Crystal; Space group; System; Method; Result; measured
La2TiO5; Pnma; -; G0W0 from r²SCAN; "G0W0 Fermi surface complexity factor for electrons 1.6; electron effective mass m* from one-shot GW along the axis of largest mass 26.96 mₑ; assured G₀W₀ conduction-band complexity factor 1.6; assured m*_DOS,e (G₀W₀) 4.88 mₑ"; -
AgCaSb; Pnma; -; r²SCAN; "D_calc 5.98 g cm⁻³; energy relative to competing phases 7 meV atom⁻¹; cohesive energy of the solid 3.30 eV atom⁻¹"; -
Ca3Ga2Hf2SiO12; I41/acd; (211) surface; r²SCAN; surface energy 1.75 J m⁻²; -
Lu₃Te₄; Cmmm; -; a learned potential, harmonic, on a structure that the potential relaxed and DFT didn't; "MLIP-predicted lowest ω_opt(Γ) (< 0 if imaginary) 51 cm^-1; ML-potential frequency of the top Gamma-point phonon excluding the LO shift 164 cm^-1; phonon ω_min over cell-doubling q (ML potential, < 0 if imaginary) 34 cm^-1; most negative phonon frequency (MLIP, 0 if no imaginary modes) 0 cm^-1; phonon ω_max (MLIP) 167 cm^-1; average vibrational frequency calculated with a machine-learned force field 104 cm^-1"; -
Y6ScS8; Fm-3m; -; r²SCAN+rVV10; magnetic moment 0.00 μ_B/atom; -
Hf₂Y₂O₇ pyrochlore; -; -; r²SCAN, without spin-orbit coupling, over all directions; CBM effective mass 0.72 mₑ; -
KCu4Se3; P4/mmm; -; phonons alone in PBEsol, at 300 K; electronic mean free path ℓ at T = 300 K 4.7 nm; -
NiAs-type ScTe; -; -; r²SCAN; "optical transmission window width above the lowest-energy plasmon 0.00 eV; spectral bandwidth of optical hyperbolicity 0.00 eV; C* 7; CIE L* 53.2; a* 4; b* value -6"; -
CrP₂Se₆; R3; -; r²SCAN; "D_calc 4.19 g cm⁻³; energy relative to competing phases 24 meV atom⁻¹; cohesive energy of the solid 3.11 eV atom⁻¹; density of states at the Fermi level 0.38 per eV per atom"; -
Lu6Zn23; Fm-3m; -; r²SCAN, from the optical spectrum; Drude plasma frequency 3.40 eV; -
ilmenite NbNaO₃; -; -; HSE06+D3; "calculated minimum direct energy gap 5.79 eV; calculated SOC-corrected band gap 5.79 eV; D_calc 4.42 g cm⁻³; energy relative to competing phases 8 meV atom⁻¹"; "NbNaO3 (Pbcm): smallest direct gap 4.45 eV (295 K, spectroscopic ellipsometry); NbNaO3 (orthorhombic, Pbcm): density 4.55 g/cm³; NbNaO3 (perovskite, Pbcm): band gap 3.3 eV"
CuMnGaS3; I-42d; -; r²SCAN; B0 76 GPa; -